crystal  symmetry  system  theory  remark  result  experimental value
ordered K$_{0.5}$Li$_{0.5}$NbO$_{3}$  R3m  (0001)-plane biaxial strain: +1.6%  DFT-r2SCAN  doubtful  lattice constant c 16.18 Å  -
GeO$_{6}$Ti$_{2}$Zn  R3  -  DFT-PBE  doubtful  lattice constant c 14.60 Å  -
MgZnO2  I-42d  -1% biaxial strain in the (100) plane  DFT-PBEsol  -  lattice constant c 9.100 Å; density 4.284 g/cm³; mean distance to the nearest neighbour 1.968 Å; shortest distance from Zn to its first shell of neighbours 1.977 Å; longest distance from Zn to its first shell of neighbours 1.978 Å; strain normal to the (100) plane 1.505 %  -
rhombohedral K3CO3F  R-3c, No. 167  -1% biaxial strain parallel to (10-10)  DFT-PBE  -  lattice constant c 16.26 Å; density 2.427 g/cm³; mean distance to the nearest neighbour 1.965 Å; shortest distance from C to its first shell of neighbours 1.303 Å; longest distance from C to its first shell of neighbours 1.304 Å; strain normal to the (10-10) plane 0.856 %  unstrained K3CO3F (R-3c): a = 7.418, c = 16.392 Å (diffraction)
rutile tin(IV) oxide  P4$_{2}$/mnm  uniaxial [100] strain of -1%  DFT-PBEsol  -  lattice constant c 3.220 Å; density 6.846 g/cm³; mean distance to the nearest neighbour 2.064 Å; shortest distance from O to its first shell of neighbours 2.064 Å; longest distance from O to its first shell of neighbours 2.073 Å; mean transverse strain 0.383 %  unstrained SnO2 (P42/mnm): density 7 g/cm³ (288 to 298 K); unstrained SnO2 (rutile, P42/mnm): a = 4.737, c = 3.186 Å (diffraction)
tetragonal LaSiGeTaO8  I-4m2, No. 119  -1.5% biaxial strain parallel to (100)  DFT-PBEsol  -  lattice constant c 6.040 Å; density 6.281 g/cm³; mean distance to the nearest neighbour 1.786 Å; shortest distance from O to its first shell of neighbours 1.661 Å; longest distance from O to its first shell of neighbours 1.755 Å; strain normal to the (100) plane 0.900 %  -
Rh5B4  P63/mmc  -1.2% biaxial strain in the (10-10) plane  DFT-PBEsol  -  lattice constant c 19.85 Å; density 9.789 g/cm³; mean distance to the nearest neighbour 2.106 Å; shortest distance from Rh to its first shell of neighbours 2.059 Å; longest distance from Rh to its first shell of neighbours 2.308 Å; strain normal to the (10-10) plane 1.477 %  unstrained Rh5B4 (P63/mmc): a = 3.306, c = 20.394 Å (diffraction); unstrained Rh5B4 (hexagonal, P63/mmc): density 9.6 g/cm³ (theoretical density)
CoFe$_{4}$Ni$_{3}$  P4mm  (100)-plane biaxial strain: +2.4%  DFT-PBEsol  -  lattice constant c 14.85 Å; density 8.541 g/cm³; mean distance to the nearest neighbour 2.405 Å; shortest distance from Fe to its first shell of neighbours 2.405 Å; longest distance from Fe to its first shell of neighbours 2.622 Å; strain normal to the (100) plane -1.291 %  -